When SrHfIr2Al (space group I-4m2) is calculated with v2-sregTM, the electronic density of states near the Fermi level (within about 0.2 eV) is 0.530 states/eV per atom.

When LaCu2P2 (space group I4/mmm) is calculated with PBEsol, the average volume per atom is 16.3 Å^3/atom.

We ran PBEsol on Be4Se3O (space group P-43m) (remark: without LO-TO splitting) and found that its maximum zone-center phonon frequency (no LO-TO splitting) is 646 cm^-1.

When Cu2CdSnS2Se2 (space group Fmm2) is calculated with HSE12+SOC, the calculated band gap is 1.15 eV.

We ran GAM on Sr4Pt (space group P2/m) and found that its electronic density of states near the Fermi level (within about 0.2 eV) is 0.714 states/eV per atom.

When ScZrSi2P2 (space group P4mm) (constrained to the ScZrSi2As2 lattice) is calculated with PET-MAD-S 1.6 (machine-learned potential) (remark: without LO-TO splitting), the maximum zone-center phonon frequency (no LO-TO splitting) is 317 cm^-1.

We ran PET-MAD-S 1.6 (machine-learned potential) on NbNiPt (space group C2/c) (+3% equibiaxial strain in (001)) and found that its average volume per atom is 14.9 Å^3/atom.

When NaAlSe2 (space group C2) is calculated with r2SCAN, the a is 6.006 Å, the unit-cell edge length b is 14.17 Å, the lattice parameter c is 6.938 Å, the theoretical density is 2.339 g/cm³, the average nearest-neighbor distance is 2.530 Å and the conventional-cell β is 90.21 °.

We ran PBEsol on Mg2Si (space group Fm-3m) (remark: without LO-TO splitting) and found that its maximum zone-center phonon frequency (no LO-TO splitting) is 281 cm^-1. In the lab, it shows a highest zone-centre phonon of 266.9 cm⁻¹ (300 K, infrared-active TO mode).

When TaFeIr2 (space group I-4m2) is calculated with PBEsol (remark: not the ground state), the isotropic aggregate VP is 5.204 km/s, the transverse elastic wave velocity in the polycrystal is 2.961 km/s and the Debye temperature derived from elastic moduli is 407.8 K.

We ran PBEsol on Sn3Si4 (space group R-3m) and found that its elastic stiffness c33 is 133.4 GPa, its elastic stiffness c44 is 35.43 GPa, its Hill-averaged Poisson ratio is 0.247, its theoretical Vickers hardness (Hv, empirical model) is 5.901 GPa, its isotropic aggregate VP is 5.211 km/s and its transverse elastic wave velocity in the polycrystal is 3.018 km/s.

When TaOI2 (space group C2/m) is calculated with DD-RSH-CAM, the calculated band gap is 2.12 eV.

We ran r2SCAN+D3(BJ)-ATM on NaB2NbO6 (space group R-3) and found that its ΔHf is -2.66 eV per atom.

When K2Zn2PAs (space group P-6m2) is calculated with PBEsol, the elastic stiffness c13 is 10.20 GPa, the elastic stiffness c33 is 47.05 GPa, the elastic stiffness c44 is 16.59 GPa, the Hill-averaged Poisson ratio is 0.216, the isotropic aggregate VP is 4.593 km/s and the transverse elastic wave velocity in the polycrystal is 2.766 km/s.

When Rb2MoOBr5 (space group I4mm) (constrained to the Cs2MoOBr5 lattice) is calculated with DD-PBE0, the net magnetic moment μ is 0.11 μB per atom.

We ran HSE06 on theta-tantalum mononitride (space group P-6m2) (remark: without LO-TO splitting) and found that its maximum zone-center phonon frequency (no LO-TO splitting) is 570 cm^-1.

We ran optB88-vdW on IrPt3Rh4 (space group R-3m) (under an applied pressure of 3 GPa) and found that its electronic density of states near the Fermi level (within about 0.2 eV) is 1.608 states/eV per atom.

We ran PET-OMat-S (machine-learned potential) on TaZr3Ti2N6 (space group P-3m1) and found that its bulk modulus K is 260 GPa.

When Zr3TiSi4 (space group Cm) is calculated with r2SCAN, the average distance from Zr to its 7 nearest neighbors is 2.762 Å and the average distance from Ti to its 7 nearest neighbors is 2.743 Å.

When NbZrTa2Si2 (space group Fmm2) is calculated with vdW-DF-cx (remark: doubtful: it includes the strain energy of another functional's geometry), the ΔHf is -0.63 eV per atom.

When C2HgN2S2 (space group C2/m) (under an applied pressure of 1 GPa) is calculated with HSE06+D3, the calculated smallest valence-to-conduction band gap at the same k-point is 3.545 eV.

We ran PBEsol on ZrAgZnIn (space group P4mm) and found that its elastic stiffness c13 is 89.68 GPa, its elastic stiffness c33 is 134.9 GPa, its elastic stiffness c44 is 61.75 GPa, its Hill-averaged Poisson ratio is 0.325, its isotropic aggregate VP is 4.309 km/s and its transverse elastic wave velocity in the polycrystal is 2.196 km/s.

When SrNbNO2 (space group I4cm) (-1% uniaxial deformation along [110]) is calculated with r2SCAN, the average volume per atom is 13.4 Å^3/atom.

When α-bismuth(III) oxide (+0.8% equibiaxial strain in (001)) is calculated with r2SCAN, the a is 5.915 Å, the unit-cell edge length b is 8.289 Å, the lattice parameter c is 7.504 Å, the theoretical density is 9.155 g/cm³, the average nearest-neighbor distance is 2.149 Å and the distance from bismuth to the closest atom in its first coordination shell is 2.122 Å. As measured, Bi2O3 (monoclinic alpha, P21/c) has a = 5.849, b = 8.166, c = 7.51 Å (P21/c setting, on the paper's own axes). As measured, unstrained Bi2O3 (bismite, P21/c) has a density of 9200 kg/m³ (298 K).